Computed values

Na₂GeO₃ (space group Cmc2₁, orthorhombic), +3% biaxial strain in the (001) plane, other dimensions held; r2SCAN meta-GGA; avg. NN distance r_NN: 1.963 Å; shortest bond length from Ge to its first coordination sphere: 1.737 Å; maximum distance from Ge to its first-shell neighbors: 1.830 Å
ordered HgS₀.₅Se₀.₅ (space group P3m1, trigonal); WC; mean atomic volume: 27.5 A^3/atom
Sc₂InAl₂N₅ (space group R3m, rhombohedral), R3m order with 25% unlike pairs; PET-OMat-S (machine-learned potential); energy measured from that of the R-3m ordering with an unlike-pair fraction of 0%: -16.98 meV/atom
LiAg7 (space group Fm-3m); PET-OMAD-S (machine-learned potential) (remark: without LO-TO splitting); maximum zone-center phonon frequency (no LO-TO splitting): 295 cm-1
VMoBr₆ (space group P-31m, trigonal); HSE06 hybrid DFT; total magnetic moment per atom: 0.62 Bohr magnetons per atom
ordered Sn₀.₁₂₅Si₀.₈₇₅C (space group R3m, rhombohedral); DFT (PBE); electron band mass: 0.44 mₑ
CaPbCrNbO6 (space group F-43m), on the lattice of SrPbCrNbO6; DFT (PBE); highest spin moment of any atom: 2.661 μ_B
InP (space group I4/mcm, tetragonal); DFT (PBEsol) (remark: without LO-TO splitting); maximum zone-center phonon frequency (no LO-TO splitting): 287 cm-1; vs measured: InP (zincblende, F-43m): highest zone-centre phonon 308.2 cm⁻¹ (4.2 K, quoted from earlier work)
CdCl₂ (space group R-3m, rhombohedral), +0.75% biaxial strain in the (0001) plane; DFT-LDA; computed min. direct gap: 3.266 eV; vs measured: unstrained CdCl2 (R-3m): band gap 6.4 eV (single crystal, near-normal-incidence reflectance)
Fe₄Pd (space group Fmmm, orthorhombic), on the lattice of Fe4Ni; DFT (PBEsol); DOS near E_F (about ±0.2 eV): 0.962 states/eV per atom; spin polarization ratio near the Fermi energy: 19.45 %; highest spin moment of any atom: 2.320 μ_B
WReS₂Se₂ (space group P-6m2, hexagonal); DFT-LDA; ΔE_f: -0.53 eV per atom
CdIn (space group Pmmn, orthorhombic), -4.5% biaxial strain in the (001) plane; DFT (PBEsol); maximum distance from In to its first-shell neighbors: 3.710 Å; lattice strain Δd/d_0 of the (001) planes: 9.447 %
wurtzite CdS, -2.4% biaxial strain in the (11-20) plane; rSCAN; electron band mass: 0.15 mₑ; vs measured: unstrained CdS (P63mc): electron mass 0.2 m_e (0 K)
Mo2SSe2Te (space group P3m1); r2SCAN+D3(BJ); ρ: 6.770 g/cc; avg. NN distance r_NN: 2.523 Å; lattice constant a: 3.322 Å; cell length c: 13.08 Å; average distance from the Mo site to its 6 nearest neighbors: 2.547 Å
wurtzite AlN (space group P63mc); DFT (PBEsol); computed band gap: 3.96 eV; vs measured: band gap 6.2 eV (adamantine, 300 K)
ordered AlP₀.₅As₀.₅ (space group R3m, rhombohedral); DFT (PBEsol); lowest zone-center optical phonon frequency (negative if imaginary): 85.08 cm-1; one-third of the trace of the high-frequency dielectric tensor: 8.905; n_∞ (orientational average): 2.984; n_e − n_o: -0.002
CeNi₄Cd (space group F-43m, cubic), -1.5% uniaxial strain along [001]; PET-OMat-S (machine-learned potential); elastic strain energy: 1.101 meV/atom; uniaxial stress (+ tensile, − compressive): -1.596 GPa
h-BN (space group P63/mmc), +1.6% uniaxial strain along [11-20], other dimensions held; rev-vdW-DF2; avg. NN distance r_NN: 1.453 Å; shortest bond length from B to its first coordination sphere: 1.453 Å; maximum distance from B to its first-shell neighbors: 1.464 Å
CdCrSi (space group C2, monoclinic); DFT (PBE) (remark: doubtful); DOS near E_F (about ±0.2 eV): 0.583 states/eV per atom; spin polarization ratio near the Fermi energy: -15.30 %; highest spin moment of any atom: 1.475 μ_B
InCu₇O₄ (space group C2/m, monoclinic), -2% biaxial strain in the (001) plane; HSE06+D3(BJ); computed band gap: 1.07 eV
ScTiCo₄ (space group F-43m, cubic), on the lattice of ScZrCo4; WC; DOS near E_F (about ±0.2 eV): 1.333 states/eV per atom; spin polarization ratio near the Fermi energy: -32.00 %; highest spin moment of any atom: 0.779 μ_B
La2ScAlO6 (space group P4/mmm); DFT (PBEsol); Debye temperature Θ_D from the average sound velocity: 491.9 K
CaFCl (space group P4/nmm, tetragonal); DFT-LDA; VRH shear modulus G: 35.87 GPa; Young's modulus (Voigt–Reuss–Hill average): 92.10 GPa; elastic tensor component C11: 123.6 GPa; elastic tensor component C12: 43.32 GPa; elastic tensor component C13: 54.89 GPa
GaTe, sheet, +3% uniaxial strain in its plane, at right angles to a shortest lattice vector; PBEsol+D3(BJ); lowest zone-center optical phonon frequency (negative if imaginary): 38.59 cm-1
MoReS4 (space group P-6m2), at 0.5 GPa; optB88-vdW; DOS near E_F (about ±0.2 eV): 0.648 states/eV per atom
NbPI (space group P-6m2, hexagonal); rev-vdW-DF2; DOS near E_F (about ±0.2 eV): 0.927 states/eV per atom
HgZn₃S₂Se₂ (space group P3m1, trigonal); DFT (PBEsol) (remark: doubtful); one-third of the trace of the high-frequency dielectric tensor: 8.079; n_∞ (orientational average): 2.842
rock-salt InSb, +1.5% biaxial strain in the (001) plane; DFT (PBEsol); computed band gap: 0.00 eV; vs measured: unstrained InSb (zincblende, F-43m): band gap 0.18 eV (298 K)
Ge₃Br₂I₄ (space group P-3m1, trigonal), +2% biaxial strain in the (0001) plane, other dimensions held; DFT-LDA; computed min. direct gap: 1.172 eV
HfTiSi₄N₈ (space group Pm, monoclinic); DFT (PBEsol); ΔE_f: -1.18 eV per atom
ordered Sn₀.₅Ge₀.₅ (space group F-43m, cubic), -0.5% biaxial strain in the (110) plane; DFT (PBE); DOS near E_F (about ±0.2 eV): 0.059 states/eV per atom; elastic strain energy: 0.410 meV/atom; mean in-plane normal stress in the tension-positive convention: -0.466 GPa
WTiSi₂ (space group Pmm2, orthorhombic), -1% biaxial strain in the (001) plane; r2SCAN meta-GGA; lattice constant a: 3.036 Å; length of lattice vector b: 3.972 Å; cell length c: 4.782 Å; ρ: 8.292 g/cc; avg. NN distance r_NN: 2.590 Å; shortest bond length from Ti to its first coordination sphere: 2.608 Å